Computed values

compound & space group & case & method & remark & result & experiment \\
\hline
magnesium zinc sulfide (MgZn$_4$S$_5$) & P3m1, trigonal & fluorine-on-sulfur substitution, 1a site at x = 0, y = 0, z = 0.13, growth conditions giving the lowest defect formation energy & r2SCAN with HSE06 band edges & further charges may be stable & formation energy E$_f$ of the defect with charge +1 for a Fermi level at the top of the valence band -0.07 eV; formation energy E$_f$ of the defect with charge -1 for a Fermi level at the top of the valence band 5.06 eV & - \\
BaAuGa intermetallic & P2$_1$3, cubic & (201) face, Au-terminated, with Au and BaGa beneath & r2SCAN & - & Δz of surface Au (positive away from the slab center) -0.92 Å & - \\
tetragonal SrTiO$_3$ & - & aluminum-on-titanium substitution & HSE06 & sensitive to the host's soft mode; the perfect host can distort, which the reference lacks & trap level E$_t$ − E$_v$ (+1/−1) 0.35 eV; trap depth E$_c$ − E$_t$ (+1/−1) 3.04 eV & - \\
Ge$_{0.893}$Sn$_{0.107}$S & Pnma, orthorhombic & random substitutional alloy & r2SCAN+rVV10 & - & cell volume per atom 22 Å³/atom & - \\
indium gallium oxide (In$_7$GaO$_{12}$) & C2/c, monoclinic & (110) face, InO$_2$-terminated, with Ga$_2$O$_2$ beneath, from the bulk band edges & HSE06 & - & ionisation energy 7.3 eV & - \\
BaBPO$_5$ & P3$_2$21, trigonal & native oxygen interstitial, growth conditions giving the lowest defect formation energy & r2SCAN with HSE06 band edges & - & E$_{form}$ (E$_F$ at midgap) 1.06 eV & - \\
Se$_2$O$_5$ & P2$_1$/c, monoclinic & (10$\bar{1}$) face, terminated by a half layer of O, with O, O, SeO, a half layer of O and Se beneath, from the bulk band edges & r2SCAN+rVV10 & - & E$_{vac}$ − E$_{CBM}$ 5.2 eV & - \\
yttrium magnesium selenide (Y$_2$MgSe$_4$) & Fd$\bar{3}$m, cubic & native yttrium interstitial & r2SCAN+rVV10 with HSE06 band edges & further charges may be stable & zero-phonon line (ZPL) for hole capture at q = +2 1.60 eV; relaxation energy E$_{rel}$ (hole capture, initial charge +2) 0.22 eV; emission maximum assuming radiative hole capture by a center of charge +2 1.37 eV; emission bandwidth at 300 K for hole capture by a center of charge +2 0.25 eV & - \\
bismuth titanium oxide (Bi$_2$Ti$_2$O$_7$) & C2/m, monoclinic & nitrogen-on-oxygen substitution, 4i site at (0.39, 0, 0.77) & r2SCAN with HSE06 band edges & further charges may be stable & trap level E$_t$ − E$_v$ (+3/0) 0.66 eV; trap depth E$_c$ − E$_t$ (+3/0) 3.19 eV; trap level E$_t$ − E$_v$ (0/−1) 0.90 eV; trap depth E$_c$ − E$_t$ (0/−1) 2.96 eV & - \\
La$_3$SiN$_4$F & Pnma, orthorhombic & (011) face, F-terminated, with La beneath & r2SCAN & - & surface energy 1.0 J m⁻² & - \\
WO2Cl2 & Pmc21 & - & r2SCAN+rVV10 & - & E$_{exf}$ 5.7 meV Å⁻²; E$_{exfoliation}$ 17 meV atom⁻¹; exfoliation energy relative to a lower-energy bulk stacking 11.4 meV Å⁻² & - \\
CaFeOSe & Cmc21 & (010) surface, ending in Ca over Se, from the bulk band edges & HSE06 & - & ionisation energy 4.7 eV & - \\
palladium selenide (Pd$_2$Se) & C2/c, monoclinic & (310) face, PdSe-terminated, with Pd beneath & r2SCAN & - & E$_{vac}$ − E$_F$ 5.2 eV & - \\
SrGa$_{2.5}$Al$_{1.5}$O$_7$ & C2/c, monoclinic & random substitutional alloy & r2SCAN & - & average gallium–oxygen nearest-neighbour (NN) separation 1.84 Å; average aluminum–oxygen nearest-neighbour (NN) separation 1.77 Å & - \\
wurtzite CdTe & P63mc & (21-30) surface, ending in CdTe over CdTe & r2SCAN+rVV10 & - & surface energy 0.3 J m⁻² & - \\
hexagonal tungsten bronze-type AlF$_3$ & - & magnesium-on-aluminum substitution, on the 4a site, fractional coordinates 0, 0, 0 & r2SCAN with HSE06 band edges & further charges may be stable & zero-phonon line energy E$_{ZPL}$ for capture of an electron by the defect with charge 0 6.98 eV; reorganisation energy λ for electron capture by a centre of charge 0 2.20 eV; average phonon energy for electron capture in charge state 0 58 meV; lower bound on the Huang–Rhys factor S for electron capture in charge state 0 37.9; classical energy barrier to non-radiative electron capture by the defect in charge state 0 2.60 eV; emission maximum assuming radiative electron capture by a center of charge 0 4.78 eV & - \\
CsSb(PO4)2 & P-3 & (10-11) surface, ending in half a plane of Cs over O & r2SCAN & - & Δz of surface Cs (positive away from the slab center) 0.00 Å & - \\
HgInAsSe & R3m, rhombohedral & oxygen-on-arsenic substitution, growth conditions giving the lowest defect formation energy & r2SCAN+rVV10 with HSE06 band edges & - & formation energy E$_f$ of the defect with charge +1 for a Fermi level at the top of the valence band 1.07 eV; formation energy E$_f$ of the defect with charge 0 for a Fermi level at the top of the valence band 1.27 eV & - \\
CoNi$_7$ intermetallic & P$\bar{6}$m2, hexagonal & (0001) face, terminated by 4 Ni, with CoNi$_3$ beneath and, on the other side, CoNi$_3$-terminated, with 4 Ni beneath & r2SCAN & - & average surface energy of the two slab faces 2.08 J m⁻²; isotropic part of the mean tensile surface stress 2.1 N/m & - \\
Sn(SeO$_3$)$_2$ & P2$_1$/c, monoclinic & nitrogen-on-oxygen substitution, reduced coordinates (0.35, 0.65, 0.58), position 4e & HSE06 & - & trap level E$_t$ − E$_v$ (0/−1) 2.25 eV; trap depth E$_c$ − E$_t$ (0/−1) 2.70 eV & - \\
Cs2SnI6 & Fm-3m & (331) surface, ending in 2 I (out of CsI3) over CsI (out of CsI3) and Sn, from the bulk band edges & r2SCAN+rVV10 & - & ionisation energy 6.1 eV & Cs2SnI6 (Fm-3m): ionisation energy 5.94 eV (powder, 300 K, UPS) \\
Cu2MgSiTeSe3 & Cm & P on Si's site & r2SCAN with HSE06 band edges & - & trap level E$_t$ − E$_v$ (+1/0) 0.92 eV; trap depth E$_c$ − E$_t$ (+1/0) 0.86 eV; trap level E$_t$ − E$_v$ (0/−1) 1.27 eV; trap depth E$_c$ − E$_t$ (0/−1) 0.51 eV & - \\
Ba$_4$Bi$_3$ intermetallic & I$\bar{4}$3d, cubic & (100) face, terminated by a half layer of Bi, with 2 Ba beneath & r2SCAN+rVV10 & - & surface energy 0.5 J m⁻² & - \\
YOF & Pnma, orthorhombic & nitrogen-on-oxygen substitution & HSE06 & - & trap level E$_t$ − E$_v$ (+3/+2) 1.40 eV; trap depth E$_c$ − E$_t$ (+3/+2) 5.25 eV; trap level E$_t$ − E$_v$ (0/−1) 2.32 eV; trap depth E$_c$ − E$_t$ (0/−1) 4.34 eV & - \\
Sb$_4$Se$_3$S$_3$ & P2$_1$/m, monoclinic & (103) face, Se-terminated, with S (out of SbS$_2$), SbSe, 2 Sb, SbS (out of SbS$_2$) and Se beneath & r2SCAN+rVV10 & - & directionally averaged tensile surface stress 0.1 N/m & - \\
anatase TiO2 & I41/amd & F on O's site next to N on O's site & HSE06 & - & E$_{bind}$ for E$_F$ at the CBM (> 0 is attractive) 0.12 eV; E$_{bind}$ for neutral pair from neutral constituents (> 0 is attractive) 2.08 eV & - \\
monoclinic ZrO2 & P21/c & Ge on Zr's site next to Ta on Zr's site & r2SCAN & - & trap level E$_t$ − E$_v$ (+2/+1) -0.26 eV; trap level E$_t$ − E$_v$ (+1/−1) 2.91 eV & - \\
SrNiF6 & R-3m & Y on Sr's site & r2SCAN with HSE06 band edges & further charges may be stable & trap level E$_t$ − E$_v$ (+1/0) 2.24 eV; trap depth E$_c$ − E$_t$ (+1/0) 1.69 eV & - \\
C$_{13}$H$_{11}$ClCuN$_3$ & Cmc2$_1$, orthorhombic & selenium-on-chlorine substitution & r2SCAN+rVV10 with HSE06 band edges & further charges may be stable & N$_{unpaired}$ (q = 0) 1; N$_{unpaired}$ (q = -1) 0.00 & - \\
BaP10 & Cmc21 & interstitial H & r2SCAN with HSE06 band edges & - & trap level E$_t$ − E$_v$ (+1/−1) 1.61 eV; trap depth E$_c$ − E$_t$ (+1/−1) 0.33 eV & - \\
Co$_3$Ga$_4$ intermetallic & R$\bar{3}$m, rhombohedral & (01$\bar{1}$2) face, terminated by a half layer of Co, with 2 Ga beneath & r2SCAN & - & surface energy 1.6 J m⁻² & - \\
PaOBr & C2/m & - & r2SCAN+rVV10 & - & E$_{exf}$ 15.7 meV Å⁻²; E$_{exfoliation}$ 35 meV atom⁻¹; depth of the monolayer valence band maximum below the vacuum level 4.10 eV & - \\